Computed values

Q: What does PET-OMAD-S (machine-learned potential) give for ZrYSb2 (R-3m) (remark: without LO-TO splitting)?
A: The highest zone-center phonon is 199 cm⁻¹.

Q: What does DFT (PBEsol) give for Y2Si3Al3 (Pmmm) (remark: without LO-TO splitting)?
A: The highest zone-center phonon is 309 cm⁻¹.

Task: estimate the r2SCAN meta-GGA result for Al2PbSi2O8 (P-3) (remark: without LO-TO splitting).
Answer: highest zone-center phonon 1169 cm⁻¹

Task: estimate the DFT (PBEsol) result for Nb3ZrCN3 (Amm2) (remark: without LO-TO splitting).
Answer: highest zone-center phonon 677 cm⁻¹

Task: estimate the r2SCAN meta-GGA result for SnPb4Te5 (C2/m) (remark: without LO-TO splitting).
Answer: highest zone-center phonon 106 cm⁻¹

Q: What does DFT (PBEsol) give for Ni2GeO4 (Fd-3m) (+1% biaxial strain in the (001) plane) (remark: without LO-TO splitting)?
A: The highest zone-center phonon is 663 cm⁻¹.

Task: estimate the r2SCAN+D3(BJ)-ATM result for 2H-CuYO2 (+0.8% uniaxial strain along [0001]) (remark: without LO-TO splitting).
Answer: highest zone-center phonon 728 cm⁻¹

Q: What does DFT (PBEsol) give for CdRuCaH6 (Cm) (on the lattice of BaRuCdH6) (remark: without LO-TO splitting)?
A: The highest zone-center phonon is 1839 cm⁻¹.

Task: estimate the HSE06 hybrid DFT result for L12 Ag3Au (remark: without LO-TO splitting).
Answer: highest zone-center phonon 155 cm⁻¹

Q: What does DFT (PBEsol) give for PdWHf2 (P4/mmm) (+3% uniaxial strain along [110]) (remark: without LO-TO splitting)?
A: The highest zone-center phonon is 169 cm⁻¹.

Task: estimate the DFT (PBEsol) result for Pd2CuMg (P4/mmm) (remark: without LO-TO splitting).
Answer: highest zone-center phonon 298 cm⁻¹

Q: What does r2SCAN meta-GGA give for L21 AlRu2Nb (remark: without LO-TO splitting)?
A: The highest zone-center phonon is 307 cm⁻¹.

Q: What does DFT (PBEsol) give for CsCl-type RhIn (Pm-3m) (-0.8% biaxial strain in the (110) plane) (remark: without LO-TO splitting)?
A: The highest zone-center phonon is 191 cm⁻¹.

Task: estimate the HSE06+D3 result for PF5 (P6_3/mmc) (remark: without LO-TO splitting).
Answer: highest zone-center phonon 1007 cm⁻¹

Q: What does SevenNet-0 (machine-learned potential) give for RhRuMgSi (F-43m) (remark: without LO-TO splitting)?
A: The highest zone-center phonon is 344 cm⁻¹.

Q: What does r2SCAN meta-GGA give for InAg2BS4 (I-4) (+2% biaxial strain in the (001) plane) (remark: without LO-TO splitting)?
A: The highest zone-center phonon is 592 cm⁻¹.

Task: estimate the DFT (PBEsol) result for AlPd2V (Fm-3m) (on the lattice of VNi2Al) (remark: without LO-TO splitting).
Answer: highest zone-center phonon 385 cm⁻¹

Task: estimate the DFT (PBEsol) result for zinc blende ZnO (remark: without LO-TO splitting).
Answer: highest zone-center phonon 384 cm⁻¹
Measurements on ZnO (P63mc) find a highest zone-centre phonon of 551.7 cm⁻¹ (single crystal, 10 K, inelastic neutron scattering).

Task: estimate the HSE06 hybrid DFT result for SnZnCuBa (R3m) (remark: without LO-TO splitting).
Answer: highest zone-center phonon 169 cm⁻¹

Q: What does HSE12s give for IrTiTa2 (Fm-3m) (remark: without LO-TO splitting)?
A: The highest zone-center phonon is 275 cm⁻¹.

Task: estimate the r2SCAN meta-GGA result for NaRhTe2 (R-3m) (remark: without LO-TO splitting).
Answer: highest zone-center phonon 198 cm⁻¹

Q: What does PET-OMat-S (machine-learned potential) give for Ni2Pt7 (P-31m) (remark: without LO-TO splitting)?
A: The highest zone-center phonon is 202 cm⁻¹.

Q: What does BLYP give for CuBC4N4 (P-43m) (-4.5% uniaxial strain along [001]) (remark: without LO-TO splitting)?
A: The highest zone-center phonon is 2275 cm⁻¹.

Task: estimate the r2SCAN meta-GGA result for ZnN6 (C2) (+3% uniaxial strain along [100], other dimensions held) (remark: without LO-TO splitting).
Answer: highest zone-center phonon 2229 cm⁻¹